Calculated properties

When KAu3S2 [C2/m] (+2.25% uniaxial strain along [001], other dimensions held) is calculated with PBE (remark: doubtful: it relaxed to a cell whose proportions differ from the given one's by over 8%), the hole effective mass (harmonic mean over directions) is 2.148 mₑ, the total energy per atom referenced to zero strain is 0.912 meV atom⁻¹ and the applied uniaxial stress (σ > 0 for tension) is 0.496 GPa.
When fluoroperovskite cesium calcium fluoride (biaxially strained by +3% in the (001) plane) is calculated with PBE, the total energy per atom referenced to zero strain is 8.996 meV atom⁻¹ and the average in-plane normal stress (+ tensile, − compressive) is 2.637 GPa.
When Sn2S3Se [P3m1] (-0.75% biaxial strain in the (0001) plane) is calculated with PBE+D3(BJ), the strain along the (0001) plane normal is 0.614 %.
We ran PBE on hexagonal AlGaIn2O6 [P-6m2, #187] (biaxially strained by +3% in the (11-20) plane) (remark: doubtful) and found that its hole effective mass (harmonic mean over directions) is 2.034 mₑ.
We ran PET-OMat-S+D3(BJ) (machine-learned potential) on Al5PAs4 [Cm] and found that its V/N is 22 Å³ per atom.
When tetragonal Rh2TaV [P4/mmm, #123] is calculated with PET-OMat-S (machine-learned potential), the lowest zone-center optical phonon frequency (negative if imaginary) is 106.1 1/cm.
When monoclinic MoS3Ti [P2_1/m, #11] (biaxially strained by -1.5% in the (001) plane) is calculated with r²SCAN, the unit-cell parameter a is 6.045 angstrom, the cell parameter along the b axis is 3.236 angstrom, the unit-cell edge length c is 8.805 angstrom, the calculated density is 4.796 g/cm^3, the average nearest-neighbor distance ⟨dNN⟩ is 2.385 angstrom and the shortest Mo–neighbor distance in the first coordination shell is 2.339 angstrom.
When Bi2Te3 [R-3m] is calculated with LDA, the V/N is 33 Å³ per atom. In experiments on Bi2Te3 (R-3m), the volume is 33.95 Å³/atom (diffraction).
When rhombohedral FH6NaO6Se [R3, #146] is calculated with PBE, the calculated density is 2.692 g/cm^3, the average nearest-neighbor distance ⟨dNN⟩ is 1.186 angstrom, the unit-cell parameter a is 6.028 angstrom, the unit-cell edge length c is 13.11 angstrom and the mean distance between the selenium site and the 6 closest atoms is 1.824 angstrom.
When an atomically thin sheet of molybdenum trioxide (+1.2% equibiaxial in-plane strain) is calculated with PBEsol, the CBM depth below vacuum is 6.7 eV.
We ran PBEsol on tetragonal Al2O6TiY [P4/mmm, #123] and found that its calculated density is 4.920 g/cm^3, its average nearest-neighbor distance ⟨dNN⟩ is 1.963 angstrom, its unit-cell parameter a is 3.651 angstrom, its unit-cell edge length c is 7.260 angstrom and its mean distance between the titanium site and the 12 closest atoms is 2.559 angstrom.
We ran PBE on HfZr2TiS8 [P-4m2] and found that its ΔEf is -1.2 eV per atom.
We ran PBE on rhombohedral AlInN5Sc3 [R3m, #160] (uniaxial strain ∥ [1-100]: -1%) and found that its V/N is 11 Å³ per atom.
We ran PET-OMat-S (machine-learned potential) on AuGa3 [Amm2] (+3% biaxial strain in the (001) plane) and found that its V/N is 19 Å³ per atom.
We ran PBEsol on Ti6SeS5 [P-6m2] (+0.75% biaxial strain in the (0001) plane) and found that its unit-cell parameter a is 3.255 angstrom, its unit-cell edge length c is 19.33 angstrom, its calculated density is 4.929 g/cm^3, its average nearest-neighbor distance ⟨dNN⟩ is 2.464 angstrom, its shortest Ti–neighbor distance in the first coordination shell is 2.445 angstrom and its maximum distance from Ti to its first-shell neighbors is 2.565 angstrom.
When trigonal CrN4NbTa2 [P3m1, #156] is calculated with PBE, the unit-cell parameter a is 3.151 angstrom, the unit-cell edge length c is 11.60 angstrom, the calculated density is 9.374 g/cm^3, the average nearest-neighbor distance ⟨dNN⟩ is 1.954 angstrom, the shortest Cr–neighbor distance in the first coordination shell is 1.871 angstrom and the maximum distance from Cr to its first-shell neighbors is 1.941 angstrom.
We ran PBE0@PBE on a sheet of BiSb5Se3Te6 and found that its calculated band-gap energy is 1.5 eV.
We ran PBEsol on trigonal Co5MnNi4 [P3m1, #156] and found that its magnetic moment per atom is 0.9 μ_B/atom.
When rhombohedral Pb7S6Se [R3m, #160] is calculated with SevenNet-l3i5 (machine-learned potential) (remark: without LO-TO splitting), the top zone-centre optical mode is 225 1/cm.
We ran PBEsol on anatase-type zirconia and found that its lowest zone-center optical phonon frequency (negative if imaginary) is 121.8 1/cm and its ⟨ε∞⟩ is 4.476. Measurements on ZrO2 (phase not stated) find an electronic permittivity of 4.8 (from refractive index squared).
When rhombohedral C2TiV [R-3m, #166] is calculated with PBE, the V/N is 10 Å³ per atom.
When trigonal N2TaZr [P3m1, #156] (in the TaNbN2 lattice) is calculated with PBE, the N(E) within ~0.2 eV of EF is 0.710 states/eV per atom and the average Fermi velocity is 2.946 10⁵ m/s.
When Ca4ZnO5 [I4/mmm] is calculated with rigid-ion Morse (force field), the V/N is 13 Å³ per atom.
We ran PBE+D3(BJ) on monoclinic S5SeW3 [Cm, #8] (biaxially strained by +3% in the (001) plane) and found that its total energy per atom referenced to zero strain is 27.00 meV atom⁻¹ and its average in-plane normal stress (+ tensile, − compressive) is 7.740 GPa.
We ran LDA on cubic Ga4Mn [Im-3m, #229] and found that its V/N is 16 Å³ per atom.
We ran PBEsol on tetragonal Pd2TiZn [P4/mmm, #123] and found that its V/N is 15 Å³ per atom.
When orthorhombic NbP2Ta [Imm2, #44] (uniaxial strain ∥ [100]: +0.5%) is calculated with r²SCAN, the total energy per atom referenced to zero strain is 0.272 meV atom⁻¹ and the applied uniaxial stress (σ > 0 for tension) is 1.099 GPa.
We ran PBEsol on an atomically thin sheet of tin diselenide and found that its CBM depth below vacuum is 5.2 eV.
We ran WC on hexagonal AlInO5Zn2 [P6_3/mmc, #194] (biaxially strained by -1% in the (0001) plane) and found that its V/N is 11 Å³ per atom.
When TiSiC2 [P3m1] is calculated with LDA, the hole effective mass (harmonic mean over directions) is 1.409 mₑ.
We ran PBE on cubic Be4SSe3 [P-43m, #215] (biaxially strained by -2% in the (111) plane) and found that its calculated band-gap energy is 2.4 eV.
We ran optB88-vdW on rhombohedral AlGaN2 [R-3m, #166] and found that its calculated Eg (direct) is 2.465 eV.